Calculated properties

- SrLa2SnO6 (R-3), -1.5% uniaxial strain along [11-20]: PBEsol cell volume per atom 15 Å3/atom
- antiperovskite potassium auride oxide: LDA cell volume per atom 26 Å3/atom; vs experiment: volume 28.78 Å³/atom (diffraction)
- cubic antiperovskite Ca3GeO, P = 2 GPa: BLYP cell volume per atom 21 Å3/atom; vs experiment: Ca3GeO (Pm-3m) at ambient pressure: volume 21.14 Å³/atom (diffraction)
- V3Te (Pm-3n, #223): PET-OMAD-S (machine-learned potential) cell volume per atom 14 Å3/atom
- TaW2MoSi8 (Cmmm, #65): MS0 cell volume per atom 14 Å3/atom
- In2Ga2AlN5 (Imm2, #44): PBEsol cell volume per atom 13 Å3/atom
- PbHg2ZnTe2S2 (Pmm2, #25): PET-MAD-S 1.6+D3(BJ) (machine-learned potential) cell volume per atom 30 Å3/atom
- InAl3AsSb3 (P3m1, #156): vdW-DF-C09 cell volume per atom 29 Å3/atom